Computed values

We ran HSE06 hybrid DFT on Lu2SbO3Br3 (C2/m) and found that its theoretical Eg^dir is 3.86 eV. When Na3CrO3N (Pmn21) is calculated with DFT (PBE), the theoretical Eg^dir is 2.60 eV. When ordered Mg0.75Zn0.25S (P-43m) is calculated with HSE06 hybrid DFT, the theoretical Eg^dir is 4.08 eV, the theoretical density is 2.51 g cm⁻³ and the signed distance to the hull of all other phases (positive above) is 25 meV atom⁻¹. When Mg2SeI2 (P-3m1) is calculated with HSE06 hybrid DFT, the theoretical Eg^dir is 3.82 eV. When K3Al2F9 (P4/mmm) is calculated with HSE06 hybrid DFT, the theoretical Eg^dir is 7.62 eV. Experimentally, PbWO4 (I41/a) has an optical gap of 4.3 eV (exciton peak from polarized reflectivity). Experimentally, PbWO4 (stolzite, I41/a) has a density of 8.4 g/cm³ (calculated from X-ray cell). We ran r2SCANh on PbWO4 (Cmc21) and found that its theoretical Eg^dir is 2.79 eV and its theoretical density is 9.12 g cm⁻³. We ran HSE06 hybrid DFT on Rb2GeS3 (C2/m) and found that its theoretical Eg^dir is 3.48 eV. We ran HSE06 hybrid DFT on KLuTiO4 (P4/nmm) and found that its theoretical Eg^dir is 3.77 eV, its theoretical density is 5.74 g cm⁻³ and its signed distance to the hull of all other phases (positive above) is 12 meV atom⁻¹. We ran HSE06 hybrid DFT on Li4SrP2 (R-3m) and found that its theoretical Eg^dir is 2.47 eV. When BiNiReO6 (P312) is calculated with r2SCAN+U, the theoretical Eg^dir is 1.30 eV. We ran HSE06 hybrid DFT on KTaSe3 (R3m) and found that its theoretical Eg^dir is 1.71 eV. When LiYTe2 (R-3m) is calculated with HSE06 hybrid DFT, the theoretical Eg^dir is 2.88 eV.